Q: What does r2SCAN+rVV10 give for TaSn3S5Se3 in Pm?
A: The atomic volume is 24 Å³/atom.

Q: What does PET-MAD-S 1.6 (machine-learned potential) give for Al4P3Sb in R3m (+1.2% uniaxial strain along [0001])?
A: The atomic volume is 23 Å³/atom.

Q: What does GGA-PBEsol give for ordered In0.5Ga0.5As0.5Sb0.5 in Pmm2 (ε_[100] = -1.5%, uniaxial)?
A: The atomic volume is 28 Å³/atom.

Q: What does r2SCAN+D3(BJ) give for ZrTaSnS6 in P3m1 (2 GPa)?
A: The atomic volume is 21 Å³/atom.

Task: estimate the GGA-PBEsol result for NbPtCu4 in F-43m (-0.8% equibiaxial strain in (110)).
Answer: atomic volume 13 Å³/atom

Q: What does LDA give for PdSiS3 in C2/m?
A: The atomic volume is 19 Å³/atom.

Experimentally, CdSe (P63mc) has a volume of 28.05 Å³/atom (diffraction).
Task: estimate the MS-PBEl result for CdSe in Fm-3m.
Answer: atomic volume 23 Å³/atom

Task: estimate the rVV10 result for SnPt2Se6 in P-3m1 (+1.5% biaxial strain in the (0001) plane).
Answer: atomic volume 24 Å³/atom

Q: What does GGA-PBEsol give for ordered Hf0.25Zr0.75VGe in I4mm?
A: The atomic volume is 16 Å³/atom.

Q: What does HSE give for Cu2ScAlSe4 in I-42m?
A: The atomic volume is 23 Å³/atom.

Q: What does GFN1-xTB (tight binding) give for Cu2ZnI4 in I-42m (ε_[100] = +1%, uniaxial)?
A: The atomic volume is 33 Å³/atom.

Q: What does LDA give for LiRhS2 in P-3m1?
A: The atomic volume is 15 Å³/atom.

Q: What does TM give for ordered Cd0.25Zn0.75O in Amm2 (remark: doubtful: the cell isn't fully relaxed)?
A: The atomic volume is 14 Å³/atom.

Q: What does MACE-MPA-0 (machine-learned potential) give for Pb5S2Se2Te in R3m (-2% uniaxial strain along [0001])?
A: The atomic volume is 30 Å³/atom.

Q: What does HISS give for Sc3N2 in R-3m?
A: The atomic volume is 14 Å³/atom.

Task: estimate the PET-MAD-S 1.6 (machine-learned potential) result for MgHgIrCu3 in R3m.
Answer: atomic volume 15 Å³/atom

Q: What does r²SCAN give for Y3PdAg2 in P-3m1?
A: The atomic volume is 23 Å³/atom.

Q: What does MACE-MPA-0 (machine-learned potential) give for HInSe2 in R3m?
A: The atomic volume is 25 Å³/atom.

Task: estimate the r2SCAN+SOC result for CaCu2Ga3 in P6/mmm.
Answer: atomic volume 17 Å³/atom

Q: What does HSE give for BSi2As in I-42d (+1% equibiaxial strain in (100))?
A: The atomic volume is 16 Å³/atom.

Q: What does GGA-PBEsol give for Ca2SnGeP4 in I-4?
A: The atomic volume is 24 Å³/atom.

Q: What does r2SCAN+D3(BJ) give for ordered Hf0.25Ti0.75N in Pm-3m?
A: The atomic volume is 10 Å³/atom.

Task: estimate the PET-OMat-S (machine-learned potential) result for MgNi2O3 in C2/m.
Answer: atomic volume 9 Å³/atom

Task: estimate the SevenNet-0 (machine-learned potential) result for La2GaAl2Ge in P-6m2 (+0.5% equibiaxial strain in (0001)).
Answer: atomic volume 24 Å³/atom